rhombohedral LaNiO3; derived from a Pourbaix diagram (r2SCAN+U, with tabulated energies of ions and oxides); maximum aqueous decomposition free energy per nickel atom between 0.6 and 1.5 V at pH 14: 0.95 eV